Computed values

Crystal  Symmetry  System  experimental value  Method  Remark  Result
triclinic ordered Hf0.25Zr0.75O2  P1  ε_biax = -4.5% in the (001) plane  -  HSE06@PBE  -  calculated smallest direct gap 6.100 eV
monoclinic Ge6SSe2Te3  C2/m  under 1.5 GPa pressure  -  PBE  -  lattice constant a 7.054 Å; lattice constant b 12.21 Å; lattice constant c 7.023 Å; density 5.874 g/cm³; mean distance to the nearest neighbour 2.814 Å; shortest distance from Se to its first shell of neighbours 2.819 Å
rhombohedral dibismuth tritelluride (Bi2Te3)  R-3m  ε_biax = +1% in the (0001) plane  unstrained Bi2Te3 (R-3m): smallest direct gap 0.18 eV  LDA (VWN)  doubtful: the gap is so narrow that the bands may be crossed or inverted  calculated smallest direct gap 0.129 eV
monoclinic CsLuC2O6  C2/c  -  -  PBEsol  -  static dielectric constant 8.1
vacancy-ordered double perovskite caesium hafnium chloride  -  -  optical gap 5.6 eV (powder, photoluminescence excitation maximum of the intrinsic 375 nm emission)  HSE06@PBE  -  calculated smallest direct gap 5.813 eV
rhombohedral Li7HfO6  R3  -  -  SevenNet-0 (machine-learned potential)  -  shear modulus (Hill average) 41.70 GPa; Young's modulus (Hill average) 105.9 GPa; elastic constant C11 125.2 GPa; elastic constant C12 47.95 GPa; elastic constant C13 53.63 GPa; elastic constant C33 128.4 GPa
InGa3Al2N6  R3  -  -  PET-OMAD-S (machine-learned potential)  -  lowest optical phonon at the zone centre (negative if imaginary) 123.9 cm⁻¹
cubic TiNi4Al  F-43m  -2.4% (001) biaxial strain, out-of-plane dimension fixed  -  CHGNet 0.3.0 (machine-learned potential)  -  energy relative to the unstrained cell 20.78 meV/atom; mean in-plane stress, positive in tension -12.44 GPa
trigonal PbAl2ZrO6  P-3m1  -  -  SevenNet-l3i5 (machine-learned potential)  -  elastic constant C44 78.14 GPa
KCuO  I4/mmm  -  volume 19.82 Å³/atom (diffraction)  r2SCAN  -  volume 19.6 Å³/atom
rhombohedral BiRuLa2O6  R3  under 2.5 GPa pressure  -  SCAN  -  net magnetic moment 0.10 μB/atom
hexagonal PbZnS2  P-6m2  under 1.5 GPa pressure  -  PBE0@PBE  -  calculated band gap 2.18 eV
hexagonal ordered Hf0.5Zr0.5N  P-6m2  -  -  PET-MAD-S 1.6 (machine-learned potential)  -  lowest optical phonon at the zone centre (negative if imaginary) 154.3 cm⁻¹
GaAlP2  P-4m2  -0.8% uniaxial strain along [100]  -  PBE  -  energy relative to the unstrained cell 0.569 meV/atom; uniaxial stress, positive in tension -1.045 GPa
zinc-blende Si0.5Ge0.5  -  -  Si0.5Ge0.5 (diamond-type random alloy, Fd-3m): highest zone-centre phonon 490 cm⁻¹ (film, 300 K, Raman scattering)  PET-MAD-S 1.6 (machine-learned potential)  without LO-TO splitting  highest zone-center phonon frequency 412 cm-1
monoclinic In2ScAlN4  Pm  +3% (100) biaxial strain, out-of-plane dimension fixed  -  PBEsol  doubtful  hole mass (harmonic mean over directions) 0.344 m_e; energy relative to the unstrained cell 25.84 meV/atom